Cd3SiO5 (P4/nmm, #129)
functional: QSGW
calculated band gap: 4.22 eV

La4AgO7 (P-1, #2)
functional: HSE
calculated band gap: 1.56 eV

ordered Ag2Te0.5S2.5 (P1, #1)
functional: HSE
calculated band gap: 0.49 eV

Mn6ZnGaN2 (P4/mmm, #123)
functional: r²SCAN
calculated band gap: 0.00 eV

Cu2HgSnTe2S2 (C2)
functional: HSE
calculated band gap: 0.52 eV

YTiSbO6 (P312, #149)
functional: HSE
calculated band gap: 4.65 eV

Be2Si2AsP3 (C2, #5)
functional: r²SCAN
calculated band gap: 1.29 eV

ordered Mg0.5Hg0.5Se (Pmn21, #31)
functional: HSE
calculated band gap: 1.30 eV

GaSb15Br48 (Cm, #8)
functional: HSE06+D3
calculated band gap: 3.35 eV

MgTiN2 (R-3m, #166)
functional: an optimally tuned hybrid
calculated band gap: 1.11 eV

Cd3Zn2TeSe4 (Imm2, #44)
functional: an optimally tuned hybrid with spin-orbit coupling
calculated band gap: 1.66 eV

NaSr7Ti6Ir2O24 (P1, #1)
functional: HSE
calculated band gap: 0.79 eV

V2O5 (Pnma, #62)
functional: HSE
calculated band gap: 3.60 eV
lab value: V2O5 (orthorhombic Pmmn): optical gap 2.08 eV (powder, 300 K, UV-vis diffuse reflectance)

HgTeSe2 (P21/c, #14)
functional: r2SCAN+rVV10
calculated band gap: 0.83 eV

beta-Zn2V2O7 (C2/m)
functional: HSE
calculated band gap: 3.58 eV

cubic PbHfO3 (Pm-3m)
functional: an optimally tuned hybrid with spin-orbit coupling
calculated band gap: 3.32 eV
lab value: PbHfO3 (perovskite, Pbam): band gap 3.4 eV (optical measurement)